{"formula": "Au₅Cu", "sg": "P-62m, hexagonal", "case": "using the Au₅Ag cell parameters", "xc": "DFT-PBEsol", "resistivity times mean free path, ρλ (along c) [10⁻¹⁶ Ω m²]": 9.342}
{"formula": "Sn₄Ge₇Pb", "sg": "P3m1, trigonal", "xc": "SOGGA", "volume [Å³/atom]": 27.6}
{"formula": "LiZnN", "sg": "F-43m, cubic", "case": "+0.5% uniaxial strain parallel to [111]", "xc": "DFT-PBEsol", "volume [Å³/atom]": 9.6, "experimental value": "unstrained LiZnN (F-43m): volume = 9.67 Å³/atom (diffraction)"}
{"formula": "Sc3Si", "sg": "P63/mmc", "xc": "DFT-r2SCAN", "density [g/cm³]": 3.401, "mean distance to the nearest neighbour [Å]": 2.949, "lattice constant a [Å]": 6.166, "lattice constant c [Å]": 4.832, "mean distance from the Si site to its 12 nearest neighbours [Å]": 3.020}
{"formula": "LaIrGaN", "sg": "P4/nmm", "case": "on the lattice of LaPtGaN", "xc": "DFT-r2SCAN", "density of states within about 0.2 eV of the Fermi level [states/eV per atom]": 0.350}
{"formula": "TiMnAl2", "sg": "P4/mmm", "xc": "PBEsol+SOC", "magnetic moment [μB/atom]": 0.60}
{"formula": "Hg₃STe₂", "sg": "P3m1, trigonal", "xc": "PET-OMat-S (machine-learned potential)", "bulk modulus [GPa]": 36}
{"formula": "Li₃BrICl", "sg": "Cc, monoclinic", "xc": "DFT-r2SCAN", "highest zone-centre vibration of the computed cell [cm⁻¹]": 365.5, "energy of mixing from Li3BrI2 and Li3BrCl2 in the Imm2 structure [meV/atom]": 8.543}
{"formula": "In₃BP₄", "sg": "Amm2, orthorhombic", "xc": "M08-SO", "theoretical band gap [eV]": 2.44}
{"formula": "MgCu₂S₂", "sg": "R-3m, rhombohedral", "xc": "DFT-HSE06", "theoretical band gap [eV]": 1.97}
{"formula": "ordered Sr₀.₅Ca₀.₅Ag", "sg": "Amm2, orthorhombic", "xc": "PET-OMat-S (machine-learned potential)", "shear modulus (Hill average) [GPa]": 15.08, "Young's modulus (Hill average) [GPa]": 38.91, "Poisson's ratio (Hill average)": 0.290, "longitudinal speed of sound in a polycrystal [km/s]": 3.268, "transverse speed of sound in a polycrystal [km/s]": 1.776, "elastic Debye temperature [K]": 190.2}
{"formula": "LuIr₄Au", "sg": "F-43m, cubic", "xc": "MACE-MPA-0 (machine-learned potential)", "remark": "without LO-TO splitting", "highest zone-center phonon [cm-1]": 206}